First-principles data

At the HSE06@PBE level, NaKH₂O₂ (space group Pm) (with the lattice vectors of RbNaH₂O₂) shows a calculated lowest direct band-gap energy E_dir of 4.368 eV.
At the PBE+D3(BJ) level, HfSSe (space group R3m) (uniaxially strained by -1% along [11̄00]) (remark: doubtful: the gap is so narrow that the bands may be inverted) shows a hole effective mass (harmonic mean over directions) of 0.314 mₑ.
At the PBE level, AlGaIn₂O₆ (space group P6̄m2) shows a ΔEf of -1.95 eV per atom.
At the HSE06@PBE level, AlB₅N₃As₃ (space group C2) (with the lattice vectors of AlB₅N₃P₃) shows a calculated band gap of 1.42 eV.
According to optB88-vdW, HfSe₂ (space group P6₃/mmc) has a ΔEf of -1.24 eV per atom.
According to PBEsol, rock-salt ZrN (uniaxial ε_[001] = +2.25%, ε⊥ = 0) has a lowest zone-center optical phonon frequency (negative if imaginary) of 440.0 cm⁻¹.
According to r2SCAN+D3(BJ)-ATM, a sheet of TiSeTe has an average DOS within approximately ±0.2 eV of the Fermi level of 0.331 states/eV per atom.
According to EAM (force field), hcp Ag (space group P63/mmc) (-2.4% biaxial strain in the (0001) plane) has an E_strained − E_unstrained of 13.55 meV atom⁻¹ and an average in-plane normal stress (+ tensile, − compressive) of -5.662 GPa.
According to EAM (force field), Au₇Pd (space group Cmmm) (remark: without LO-TO splitting) has a highest optical phonon frequency at Γ of 143 cm⁻¹.
According to rigid-ion Morse (force field), ZrSc₂SrO₆ (space group Pmc2₁) has a bulk modulus B of 181 GPa.
Measurements on AlN (F-43m) find a highest zone-centre phonon of 646 cm⁻¹ (film, infrared spectroscopic ellipsometry). According to PBEsol, B1 AlN (+2.4% shear, axes [001] and [110]) (remark: doubtful: differences from other cells or methods may come from unequal k-meshes, smearings or other settings; without LO-TO splitting) has a highest optical phonon frequency at Γ of 468 cm⁻¹.
According to r2SCAN, FeB-type TiSi (space group Pnma) (+1% uniaxial strain along [010], other dimensions held) has an average DOS within approximately ±0.2 eV of the Fermi level of 0.275 states/eV per atom, an E_strained − E_unstrained of 1.257 meV atom⁻¹ and an applied uniaxial stress (σ > 0 for tension) of 2.820 GPa.
At the PBE level, ZrC (space group Fm-3m) (on the lattice of TaC) (remark: doubtful; without LO-TO splitting) shows a highest optical phonon frequency at Γ of 552 cm⁻¹.
Experimentally, PbHfO3 (perovskite, Pbam) has a band gap of 3.4 eV (optical measurement). According to PBE0, cubic PbHfO3 (space group Pm-3m) has a calculated lowest direct band-gap energy E_dir of 4.172 eV.
At the PBE level, CoFe₃B₄ (space group Pm) shows a mean atomic volume of 7.9 A^3/atom.
According to PBEsol, MoW2S9 (space group Cmmm) (remark: without LO-TO splitting) has a highest optical phonon frequency at Γ of 462 cm⁻¹.
According to SevenNet-l3i5 (machine-learned potential), Ta2O5 (space group Pbam) (-2% biaxial strain in the (001) plane) has an E_strained − E_unstrained of 1.096 meV atom⁻¹ and an average in-plane normal stress (+ tensile, − compressive) of -1.030 GPa.
According to revPBE, Zr₃Pb₂CaO₉ (space group Amm2) (remark: doubtful: it includes the strain energy of another functional's geometry) has a ΔEf of -2.58 eV per atom.
At the LDA level, a sheet of ZnSiS₃ (remark: doubtful) shows a workfunction of 5.29 eV.
Measurements on PtK2C2 (P-3m1) find a highest zone-centre phonon of 1840 cm⁻¹ (powder, Raman). According to r2SCAN, PtK₂C₂ (space group P3̄m1) (remark: without LO-TO splitting) has a highest optical phonon frequency at Γ of 1831 cm⁻¹.
According to HSE06, ScInCu₂O₄ (space group P3̄m1) has a calculated lowest direct band-gap energy E_dir of 2.880 eV.
According to GFN1-xTB (tight binding), InB₅N₆ (space group P6̄2m) (at p = 4 GPa) has an electron effective mass m* of 0.36 mₑ.
According to EAM (force field), AgCo (space group Cmmm) has a mean atomic volume of 14.3 A^3/atom.
At the r2SCAN level, AgCs₂SbBr₆ (space group P4/mmm) (P4/mmm chemical order, 67% hetero-pairs) (remark: doubtful: it includes the strain energy of another functional's geometry) shows a total energy with respect to the Fm3̄m-ordered phase of 24.36 meV atom⁻¹.